Calculated properties

AlGaHf2In2Ti2 in #25 was studied in HSE06, where its mean density of states in a window of roughly ±0.4 eV centred on E_F equals 0.497 states/eV per atom.
Within r²SCAN+D3(BJ), HgBrI in Cmc21 is found to have a calculated VBM–CBM gap of 2.4 eV. Measurements on HgBrI (alloy, Cmc21) find a band gap of 2.7 eV (approximate absorption edge from UV-vis diffuse reflectance).
Within PBEsol, Ag4S3 in #141 is found to have a mean density of states in a window of roughly ±0.4 eV centred on E_F of 0.387 states/eV per atom.
Within MACE-MPA-0 (machine-learned potential), Hg5S2SeTe2 in #12 is found to have a formation enthalpy of 0.0 eV/atom.
Ga3Al2As2Sb3 in I-4m2 was studied in r²SCAN (remark: without LO-TO splitting), where its maximum zone-center phonon frequency (no LO-TO splitting) equals 356 cm^-1.
AlHgInS2Te2 in #5 was studied in HSE06@PBE, where its calculated VBM–CBM gap equals 1.5 eV.
Within PET-MAD-S 1.6 (machine-learned potential), In4S3Te in #12 (Cm-ordered, unlike-pair fraction 0%) is found to have a formation enthalpy of -0.6 eV/atom.
Within vdW-DF-C09, Li8Pb in I4/mmm is found to have a mean density of states in a window of roughly ±0.2 eV centred on E_F of 0.409 states/eV per atom, a C11 of 41.78 GPa, a C12 of -3.20 GPa, a C13 of 10.55 GPa, a C33 of 38.35 GPa and a C44 of 14.31 GPa.
Within LDA, BaCuOS in #47 (+1.5% strain applied along the [001] axis) is found to have a mean density of states in a window of roughly ±0.2 eV centred on E_F of 0.446 states/eV per atom and an average v_F of 4.120 10⁵ m/s.
Within HSE06, Rb2K2CdBi2 in R-3m (+2% biaxial strain in the (10-10) plane, other dimensions held) is found to have a calculated direct gap E_g,dir of 0.840 eV.
Co2Ni3Pt2 in #166 (-3.6% strain applied along the [1-100] axis) was studied in PET-OMat-S (machine-learned potential), where its cell volume per atom equals 12 Å³ per atom.
C7H8S in #4 was studied in r²SCAN+D3(BJ), where its cell volume per atom equals 10 Å³ per atom.
Within MACE-MPA-0 (machine-learned potential), CdSnAsSb in Cc (-2% uniaxial strain along [001]) is found to have a cell volume per atom of 32 Å³ per atom.
Within r²SCAN+D3(BJ), InGa2TeSe2 in P3m1 (-1% biaxial strain in the (0001) plane) is found to have a cell volume per atom of 28 Å³ per atom.
NpAlGa in P6/mmm (P6/mmm order with 20% unlike pairs) was studied in PBEsol, where its calculated VBM–CBM gap equals 0.0 eV.
Within vdW-DF-cx, GaLiTe2 in #140 (remark: without LO-TO splitting) is found to have a maximum zone-center phonon frequency (no LO-TO splitting) of 239 cm^-1. Measurements on GaLiTe2 (I-42d) find a highest zone-centre phonon of 340 cm⁻¹ (Raman and infrared spectra).